Simulation summary

PET-OMAD, anharmonic (SCPH), static frequency at 300 K, on a structure that the potential relaxed and DFT didn't run on ZrGaAl2 (space group No. 139), temperature: 300 finished: static SCPH frequency of the lowest zone-center optical mode at 300 K using an MLIP = 105 1/cm
HSE06 with spin-orbit coupling run on PbSnSeS (space group No. 99) finished: HSE06 energy gap without minus with spin-orbit interaction = 0.00 eV
r²SCAN run on SrAu3Ge (space group I4mm) finished: calculated density = 11.20 g cm⁻³, E_coh = 3.72 eV atom⁻¹, density of states at the Fermi level = 0.39 per eV per atom
r²SCAN run on Mn2Pt2Si (space group No. 139) finished: highest magnetic moment on any atom = 3.85 Bohr magnetons, magnetic polarization J = 0.00 T, magnitude of the spin polarization at the Fermi level = 0.0 %, energy by which FM order is favored over the best competing order = -346 meV per magnetic atom
r²SCAN run on LuTl3 (space group No. 221) finished: enthalpy of formation = -0.17 eV atom⁻¹
PBEsol, Reuss's bound at 300 K run on ErTl3 (space group Pm-3m) finished: bulk modulus in the Reuss approximation at 300 K calculated with the PBEsol functional = 53 GPa
r²SCAN run on ThAg2As2 (space group No. 164) finished: static dielectric constant = 24.2
r²SCAN+rVV10 run on Na2Ta3O6 (space group P6322) finished: enthalpy of formation = -2.60 eV atom⁻¹
PBEsol, from the optical spectrum run on Ti4AlSiC2 (space group No. 187), wavelength: 532, thickness: 10 finished: Drude plasma frequency = 3.49 eV
r²SCAN+D4 run on ScTi2S4Cl3 (space group P-3) finished: atomic volume = 24.0 A^3/atom
a learned potential, harmonic, on a structure that the potential relaxed and DFT didn't run on CsNb2O6H (space group No. 9) finished: lowest Γ-point optical phonon frequency from a machine-learned potential (negative if imaginary) = 44 1/cm, MLIP highest zone-center phonon frequency without the non-analytical correction = 3809 1/cm, minimum phonon frequency over cell-doubling q-points with a machine-learned interatomic potential (negative values denote imaginary frequencies) = 24 1/cm, MLIP minimum phonon frequency ω_min (negative if imaginary, otherwise 0) = 0 1/cm, phonon ω_max (MLIP) = 3809 1/cm, ⟨ω_ph⟩ (ML potential) = 477 1/cm
the Wannier-Mott model (on r²SCAN's masses and permittivity) run on thallous chloride (space group No. 63) finished: a_exc (Wannier-Mott) = 13.2 angstrom, exciton binding energy in the hydrogenic Wannier model = 0.115 eV
phonons alone in PBEsol, at 300 K run on ThAlSi2 (space group P-3m1) finished: electron λ_mfp(300 K) = 8.3 nm
r²SCAN run on Sc3In3SnSe7 (space group No. 146) finished: high-frequency relative permittivity = 13.13
r²SCAN run on Ge2P2Se6 (space group No. 148) finished: clamped-ion permittivity ε_∞ computed with the r2SCAN functional = 10.09
r²SCAN, for the best-conducting or the mean polarisation run on NaSn2As2 (space group No. 166) finished: photon energy at which the imaginary part of the interband dielectric function reaches 1 (highest-conductivity polarization or polarization average) = 0.79 eV, lowest plasmon energy for the most conductive or the average polarisation = 0.63 eV
a learned potential, harmonic, on a structure that the potential relaxed and DFT didn't run on Sc2Mg5Ir3 (space group No. 127), element: Sc finished: lowest Γ-point optical phonon frequency from a machine-learned potential (negative if imaginary) = 13 1/cm, MLIP highest zone-center phonon frequency without the non-analytical correction = 373 1/cm, minimum phonon frequency over cell-doubling q-points with a machine-learned interatomic potential (negative values denote imaginary frequencies) = -55 1/cm, MLIP minimum phonon frequency ω_min (negative if imaginary, otherwise 0) = -55 1/cm, phonon ω_max (MLIP) = 379 1/cm
r²SCAN run on Sn4As3 (space group No. 166) finished: total magnetic moment per atom = 0.00 μB per atom
r²SCAN run on Li3Cu2SbO6 (space group Fddd) finished: enthalpy of formation = -1.56 eV atom⁻¹
r²SCAN run on tin niobate (space group No. 147) finished: calculated density = 5.28 g cm⁻³, energy above the lowest-energy combination of other phases = 86 meV per atom, E_coh = 6.19 eV atom⁻¹
Boltzmann equation in r²SCAN+rVV10 run on MgAl2Sb2Se4 (space group No. 164), temperature: 300 finished: average lattice thermal conductivity at 300 K from the Boltzmann transport equation with r2SCAN = 7.52 W m⁻¹ K⁻¹, smallest eigenvalue of the κ_L tensor at 300 K (r2SCAN-BTE) = 0.58 W m⁻¹ K⁻¹, r2SCAN+rVV10 anisotropy ratio (max/min) of the lattice thermal conductivity at 300 K = 19.0, mode-averaged phonon linewidth normalized by frequency at 300 K in r2SCAN with van der Waals corrections = 1.0 %, r2SCAN BTE coherent share of κ_lat at 300 K = 1 %
PBEsol run on HoAgZn2 (space group Fm-3m) finished: calculated density = 9.59 g cm⁻³, density of states at the Fermi level = 0.35 per eV per atom
r²SCAN run on lanthanum ditelluride (space group No. 129) finished: calculated density = 6.74 g cm⁻³, energy above the lowest-energy combination of other phases = 5 meV per atom, E_coh = 4.44 eV atom⁻¹, density of states at the Fermi level = 0.19 per eV per atom [experiment: density = 6.82 g/cm³ (Fe2As structure)]
r²SCAN run on 6R-tantalum(IV) sulfide finished: spectral bandwidth of optical hyperbolicity = 0.50 eV, CIELAB chroma C*_ab = 5, lightness index L* = 55, CIE a* = 4, CIELAB yellow-blue coordinate b* = 4, smallest principal plasma frequency ħω_p = 0.58 eV
HSE06 run on CaTa2N4 (space group No. 62) finished: calculated band-gap energy = 1.85 eV
r²SCAN run on FrB3O5 (space group No. 19) finished: total magnetic moment per atom = 0.00 μB per atom
rev-vdW-DF2 run on lucabindiite (KAs4O6Cl) finished: calculated density = 3.65 g cm⁻³, energy above the lowest-energy combination of other phases = -11 meV per atom
r²SCAN+rVV10 run on NaMnP (space group No. 129) finished: highest magnetic moment on any atom = 3.73 Bohr magnetons, magnetic polarization J = 0.00 T, energy by which FM order is favored over the best competing order = -546 meV per magnetic atom [experiment: ordered moment = 3.63 μB (powder, for Mn, 15 K, neutron diffraction)]
r²SCAN run on BaCuSbSe3 (space group Ama2) finished: total magnetic moment per atom = 0.00 μB per atom
r²SCAN run on Li2ScBe3Si3 (space group No. 187) finished: calculated density = 2.35 g cm⁻³, energy above the lowest-energy combination of other phases = 103 meV per atom, E_coh = 3.83 eV atom⁻¹, density of states at the Fermi level = 0.33 per eV per atom
r²SCAN+U run on CCTO (CCTO) finished: enthalpy of formation = -2.59 eV atom⁻¹
r²SCAN run on Sn3SeS2 (space group No. 198) finished: clamped-ion permittivity ε_∞ computed with the r2SCAN functional = 10.16